Simulation summary

At the r2SCAN+rVV10 level, the (102) surface of NaAlO2 in I-42d (remark: perhaps lowered by a distortion) shows an E_surf of 1.75 J/m^2.
According to r2SCAN meta-GGA, orthorhombic Ir3O8Ru in Immm has a net magnetic moment μ of 0.04 μB/atom.
At the r2SCAN+U+rVV10 level, rhombohedral CdMn2O6W in R3 shows a D_calc of 7.09 g/cm^3.
At the r2SCAN+rVV10 level, tetragonal Cd3P2S2Sn in P-4 shows an average volume per atom of 25.1 A^3/atom.
According to BEEF-vdW against the same mixture relaxed again, monoclinic C3Ta5 in Cm (compare: mixture) has an E(compound) − E(competing-phase mixture) in BEEF-vdW of -4 meV atom⁻¹.
At the r2SCAN+U level, Mg5VO6 in C2/m shows a maximum local moment m_max of 2.19 Bohr magnetons, a saturation magnetisation μ_0M_s of 0.00 T and a FM stabilisation energy against the most favourable competing order of -213 meV per magnetic atom.
According to r2SCAN meta-GGA, rock-salt CaSe in Fm-3m has a formation energy per atom of -2.32 eV per atom. As measured, it has a formation enthalpy of -368.2 kJ/mol (B1, 298.15 K).
According to diffusion Monte Carlo on cohesion (with LDA's fixed nodes, against r2SCAN), monoclinic N4Zr3 in C2/m has a DMC correction to the cohesive energy of 0.12 eV per atom.
According to r2SCAN+rVV10, trigonal N2Sn3 in P-3m1 has a formation energy per atom of 0.41 eV per atom.
According to r2SCAN meta-GGA, monoclinic Ag9Ga15Pd8 in C2/m (no spin) has a calculated bandgap of 0.00 eV.
At the r2SCAN+rVV10 level, monoclinic GeS2 in C2/c shows a net magnetic moment μ of 0.00 μB/atom.
According to r2SCAN's harmonic phonons, tetragonal SeTe3Zn4 in I-42m has a zero-point renormalization of the band gap at fixed lattice parameters (r2SCAN phonons) of -43 meV and a ΔE_g(300 K) at fixed lattice parameters with r2SCAN phonons of -110 meV.
According to r2SCAN+rVV10, tetragonal HfInS5Sc in I41md has a formation energy per atom of -1.58 eV per atom.
At the r2SCAN+rVV10 level, IrSbTe4 in P21/m shows an average volume per atom of 31.2 A^3/atom.
At the HSE06 hybrid DFT level, monoclinic B2O6S in C2 shows a calculated E_g (direct) of 8.75 eV, a D_calc of 2.99 g/cm^3 and an energy above the lowest-energy combination of other phases of 89 meV atom⁻¹.
According to r2SCAN+U, rhombohedral C2CoNa2O6 in R-3 has a formation energy per atom of -1.75 eV per atom.
According to r2SCAN+rVV10, NbP2Se7 in Cmce has a net magnetic moment μ of 0.00 μB/atom.
According to r2SCAN meta-GGA, orthorhombic MoSi3 in Fddd has an average volume per atom of 14.6 A^3/atom.
At the r2SCAN+U level, orthorhombic Cu2O7V2 in Fdd2 shows an average volume per atom of 12.8 A^3/atom. Measurements on Cu2O7V2 (Fdd2) find a volume of 12.71 Å³/atom (diffraction).
At the r2SCAN+rVV10 level, BiScIrO6 in P321 shows a maximum local moment m_max of 0.95 Bohr magnetons and a FM stabilisation energy against the most favourable competing order of -90 meV per magnetic atom.
According to G0W0@r2SCAN, KTaS4 in P1 has a minimum direct band gap E_g (G0W0 on r2SCAN) of 2.96 eV and an energy difference between the lowest direct and fundamental quasiparticle gaps (G₀W₀, r²SCAN starting point) of 0.03 eV.
At the r2SCAN meta-GGA level, monoclinic Cu2O4Si in P2/c shows an average volume per atom of 10.3 A^3/atom.
According to r2SCAN meta-GGA, monoclinic CMo4 in P21/c has an average volume per atom of 13.8 A^3/atom.
At the r2SCAN meta-GGA level, rhombohedral BaO18Ru3SbSr5Ti in R3 shows a maximum local moment m_max of 1.45 Bohr magnetons, a saturation magnetisation μ_0M_s of 0.00 T and a FM stabilisation energy against the most favourable competing order of -44 meV per magnetic atom.